DFT results

| formula | symmetry | theory | volume [Å³ per atom] | observed |
|---|---|---|---|---|
| AlRe2 | I4/mmm | r2SCAN+rVV10 | 14 | - |
| β-NbPt3 | - | r2SCAN | 16 | volume 15.35 Å³/atom (diffraction) |